PET-OMat-S (machine-learned potential) run on Pt2S2SeTe (Cm), -3% uniaxial strain along [100] (remark: doubtful: it relaxed to a cell whose proportions differ from the given one's by over 8%) finished: mean atomic volume = 21.3 Å^3/atom
CHGNet 0.3.0 (machine-learned potential) run on LaAlLu2O6 (Amm2) finished: mean atomic volume = 12.9 Å^3/atom
PBE run on Ni2GeSi (P4/mmm) finished: mean atomic volume = 12.7 Å^3/atom
vdW-DF-C09 run on tetragonal indium monotelluride (I4/mcm), -2.25% uniaxial strain along [110] finished: mean atomic volume = 31.2 Å^3/atom; vs experiment: unstrained InTe (Fm-3m): volume = 29.22 Å³/atom (diffraction)
r2SCAN run on VCr2Sn (Fm-3m) (remark: doubtful) finished: mean atomic volume = 15.1 Å^3/atom
MACE-MPA-0 (machine-learned potential) run on RbLiBi2O6 (R3) finished: mean atomic volume = 14.9 Å^3/atom
PBEsol run on HfTa3 (P-6m2) finished: mean atomic volume = 18.8 Å^3/atom
MACE-MPA-0 (machine-learned potential) run on Sc2InAlO6 (P-6m2) finished: mean atomic volume = 12.1 Å^3/atom
SevenNet-l3i5 (machine-learned potential) run on AgAu2Sn (R3m) finished: mean atomic volume = 19.9 Å^3/atom
PBEsol run on ordered Zr0.2Ti0.8N (Immm) finished: mean atomic volume = 9.8 Å^3/atom
r2SCAN+D4 run on ordered GaTe0.5Se0.5 (P-3m1), -3.6% uniaxial strain along [0001] finished: mean atomic volume = 26.9 Å^3/atom
PBEsol run on Nb2Ru3Co3 (P-4m2), -0.5% uniaxial strain along [100] finished: mean atomic volume = 12.9 Å^3/atom
r2SCAN run on ordered Mg0.5Zn0.5Cu3 (P4/mmm), -0.8% biaxial strain in the (110) plane finished: mean atomic volume = 12.3 Å^3/atom
PBE run on Lu5Ni2In4 (Pbam) finished: mean atomic volume = 22.2 Å^3/atom
PBEsol run on Sn4AlInN2 (P-6m2) finished: mean atomic volume = 19.3 Å^3/atom
SCAN run on bcc lanthanum finished: mean atomic volume = 37.8 Å^3/atom; vs experiment: La (Fm-3m): volume = 37.30 Å³/atom (diffraction)